First-principles data

lutetium fluoride (LuF3) (P-3c1), (0001) slab, 10.3 Å thick by optB88-vdW → electron affinity χ 2.14 eV
BiZnBa2Sb (Ima2) by PET-OMAD-S (machine-learned potential) → Voigt–Reuss–Hill shear modulus 15.67 GPa, polycrystalline Young's modulus (Hill) 40.12 GPa, highest Γ-point phonon frequency of the simulation cell 161.4 1/cm, mixing energy relative to Ba2ZnBi2 and Ba2ZnSb2 in the Ibam structure 1.747 meV per atom
Pb6S5Se (P2/m) by PET-MAD-S 1.6 (machine-learned potential) → volume 27.2 A^3/atom
ordered Mg0.6Zn0.4O (R-3m), point defect Cu_Mg (site 2 of 2), sublattice concentration 1/12 by r2SCAN (remark: doubtful: it includes the strain energy of another functional's geometry) → substitution energy E_sub 5.09 eV
tetragonal thallium indium ditelluride (I4/mcm) by r2SCAN → crystal density 6.989 g/cm3, average nearest-neighbor distance ⟨d_NN⟩ 3.035 Å, unit-cell edge length a 8.659 Å, c 7.281 Å, mean bond length at the In site for 4-fold coordination 2.833 Å; vs lab value: a = 8.48, c = 7.189 Å (tetragonal TlSe-type (B37), powder, X-ray diffraction)
ordered Si0.5Ge2.5N4 (Pm) by LDA → calculated widest gap in the density of states around E_F 2.668 eV, calculated HOMO-LUMO gap 2.668 eV
TiHf2C2O (I4/mmm) by PBEsol → unit-cell edge length a 3.202 Å, c 13.30 Å, crystal density 10.83 g/cm3, average nearest-neighbor distance ⟨d_NN⟩ 2.169 Å, separation of the closest pair of atoms 2.131 Å
CdGeSe2 (R3m), nanosheet, layer number N = 1 by rev-vdW-DF2 (remark: doubtful) → ionisation energy 5.98 eV